Computed values

WCr2N3 (P-6m2); PBEsol; density of states within about 0.2 eV of the Fermi energy 0.698 states/eV per atom
ordered PbZr₀.₅Ti₀.₅O₃ (P4mm), -1% biaxial strain parallel to (100); PBEsol; hole conductivity effective mass (directional harmonic mean) 0.514 m₀; ΔE vs. the undeformed cell 2.066 meV/atom; mean biaxial stress (tension positive) -2.197 GPa
CrSSe, 2D sheet, keeping the VSSe lattice; PBE; mean NN distance 2.368 Å; geometric thickness (center to center of the outermost atoms) 2.985 Å; average of the 6 shortest interatomic distances from the Cr site 2.406 Å
YScBN3 (C2/m); PBE; E_form -1.20 eV atom⁻¹
SrCu₂S₂ (I4/mmm); AM05; hole conductivity effective mass (directional harmonic mean) 1.247 m₀; Voigt–Reuss–Hill shear modulus 32.53 GPa; E_Hill 85.75 GPa; C11 149.7 GPa; C12 30.53 GPa
rock-salt lead selenide; GW (G₀W₀@LDA); calculated energy band gap 0.43 eV [experimental value: band gap = 0.27 eV (powder, diffuse reflectance)]
Au₂Ge (P6₃/mmc); LDA (remark: doubtful: it includes the strain energy of another functional's geometry); E_form 0.10 eV atom⁻¹
PdNiGe₂ (P2₁/m), -0.75% strain applied along the [010] axis; PET-OMat-S (machine-learned potential); atomic volume 15.2 Å^3/atom
Ti₂NbVO₈ (Cm); PBE+U; calculated energy band gap 0.00 eV
Ta₄Mo₂RuCo (R3̄m), -1% biaxial strain parallel to (0001); MACE-MPA-0 (machine-learned potential); ΔE vs. the undeformed cell 4.277 meV/atom; mean biaxial stress (tension positive) -4.329 GPa
Cu3Co2Ni (P-3m1); revPBE; calculated energy band gap 0.00 eV
CrAsS₄, 2D sheet, in-plane ε_xx = ε_yy = +0.75%; MACE-MPA-0 (machine-learned potential) (remark: not the ground state); ΔE vs. the undeformed cell 0.828 meV/atom; mean normal membrane stress (tension positive) 0.506 N/m
MgB₂I₈ (P3̄m1); PBEsol+D3; E_form -0.55 eV atom⁻¹
RuNbN2 (P3m1); PBE; calculated density 7.312 g/cm^3; mean NN distance 1.987 Å; length of lattice vector a 3.278 Å; length of lattice vector c 5.418 Å; average of the 4 shortest interatomic distances from the Ru site 1.977 Å
cubic BaZrO3 (Pm-3m), +2.25% uniaxial strain along [001], other dimensions held; GW (G₀W₀@PBEsol); calculated energy band gap 4.61 eV [experimental value: unstrained BaZrO3 (perovskite, Pm-3m): band gap = 5.0 eV (powder, optical spectroscopy)]
CuAl2-type Zr₂Ni, (001) plane strained biaxially by +1.6%, remaining dimensions unchanged; TPSS; density of states within about 0.2 eV of the Fermi energy 1.145 states/eV per atom
AlB₂As₃ (Cmc2₁), at 16 GPa; LDA; calculated energy band gap 0.00 eV
Ba₃ZrHf₂O₉ (P3̄m1); MACE-MPA-0 (machine-learned potential); bulk elastic modulus 156 GPa
D022 Mn₃Ga; LDA; density of states within about 0.2 eV of the Fermi energy 1.049 states/eV per atom; mean Fermi velocity ⟨v_F⟩ 2.466 10⁵ m/s; spin polarisation of the electronic states near the Fermi level -40.31 %; highest spin magnetic moment among all atomic sites 2.221 μB [experimental value: ordered moment = 3 μB (powder, for Mn, neutron diffraction)]
LiCaAgAl (F4̄3m); PBEsol; density of states within about 0.2 eV of the Fermi energy 0.561 states/eV per atom; mean Fermi velocity ⟨v_F⟩ 4.639 10⁵ m/s
GeC₃ (P6̄m2); r2SCAN+rVV10; atomic volume 13.2 Å^3/atom
Na₂PtO₂ (Immm), +0.5% strain applied along the [001] axis; PBEsol; ΔE vs. the undeformed cell 0.050 meV/atom; uniaxial stress (+ tensile, − compressive) 0.510 GPa
IrNi₂ (I4/mcm); r2SCAN; density of states within about 0.4 eV of the Fermi energy 1.320 states/eV per atom; spin polarisation of the electronic states near the Fermi level -38.68 %; highest spin magnetic moment among all atomic sites 0.718 μB
Si4Ge3Sn (Pm), +2% biaxial strain in the (001) plane; PBE (remark: doubtful: the gap is so narrow that the bands may be crossed or inverted); calculated minimum direct band gap 0.194 eV
HfSnO4 (Pmmn); GW (G₀W₀@PBE); calculated minimum direct band gap 3.246 eV
10H-silicon carbide (P3m1), +1.2% strain applied along the [11̄00] axis; r2SCAN; atomic volume 10.4 Å^3/atom [experimental value: unstrained SiC (P3m1): volume = 10.34 Å³/atom (diffraction)]
Ca₂ZnN₂ (I4/mmm); PET-OMAD-S (machine-learned potential); bulk elastic modulus 83 GPa
TiTaAl₂ (I4/mmm); PBEsol; atomic volume 16.0 Å^3/atom
In₂Ga₃NAs₄ (R3m); PBEsol; density of states within about 0.2 eV of the Fermi energy 0.092 states/eV per atom
CaCNSb (R3m), at 1 GPa; PBEsol (remark: without LO-TO splitting); top zone-centre optical mode 1733 cm-1
Mg2CdZn3O6 (P3m1), +1% biaxial strain in the (11-20) plane; PBE; calculated minimum direct band gap 1.076 eV
SrInAlO₄ (R3m); PBEsol; calculated minimum direct band gap 2.128 eV